| formula | symmetry | method | atomic volume [A^3/atom] | experiment |
|---|---|---|---|---|
| hexagonal hafnium diboride | - | PET-OMATPES (a learned potential that was trained on r2SCAN), at its own relaxed structure and not DFT's | 10 | volume = 9.90 Å³/atom (diffraction) |
| chalcopyrite ZGP | - | RPBE | 21 | volume = 20.05 Å³/atom (diffraction) |
| LiLuF4 | I41/a | vdW-DF-cx | 12 | - |
| Sm4GaSbS9 | Aea2 | LAK | 24 | volume = 22.52 Å³/atom (293 K, diffraction) |